First-principles data

We ran r²SCAN+rVV10 on a (10-11)-oriented Co3Cu2 surface (R-3m, no. 166) (4.3 Å film) and found that its net magnetization is 1.13 μB per atom.
We ran r²SCAN+D3(BJ)-ATM on CuTa2O6 (P-1, no. 2) (remark: not the ground state) and found that its net magnetization is 0.11 μB per atom.
We ran r2SCAN meta-GGA on a (001)-oriented CoPd2 surface (C2/m, no. 12) (11.9 Å film) and found that its net magnetization is 0.92 μB per atom.
We ran r2SCAN meta-GGA on UCuSb2 (P4/nmm, no. 129) and found that its net magnetization is 0.65 μB per atom.
When a (001)-oriented Fe4PdNi7 surface (P-1, no. 2) (6.1 Å film) is calculated with HSE06 hybrid DFT (remark: doubtful: the cells may be in different spin or electronic states, so their differences needn't come from the stated change), the net magnetization is 1.58 μB per atom.
Experiment gives FePt (P4/mmm) a net moment of 1.7 μB/atom. When FePt (C2/m, no. 12) is calculated with r²SCAN-L, the net magnetization is 1.64 μB per atom.
We ran DFT (PBEsol) on a (100)-oriented GdMnO3 surface (Pnma, no. 62) (11.1 Å film) (remark: not the ground state) and found that its net magnetization is 2.20 μB per atom.
When a (11-20)-oriented NiCu5 surface (P-3m1, no. 164) (3.8 Å film) is calculated with r²SCAN+rVV10, the net magnetization is 0.11 μB per atom.
We ran HISS on a (001)-oriented Ca3FeN3 surface (Cmcm, no. 63) (7.4 Å film) and found that its net magnetization is 0.43 μB per atom.
We ran optB86b-vdW on SrMn2Ge2 (Fmmm, no. 69) (remark: doubtful: the result may owe much to the strain of another method's geometry) and found that its net magnetization is 1.29 μB per atom.
When MnCoFePt5Pd2Ni2 (Pm, no. 6) is calculated with r2SCAN meta-GGA, the net magnetization is 1.09 μB per atom.
We ran DFT (PBEsol) on Cs2MoOF5 (I4mm, no. 107) and found that its net magnetization is 0.11 μB per atom.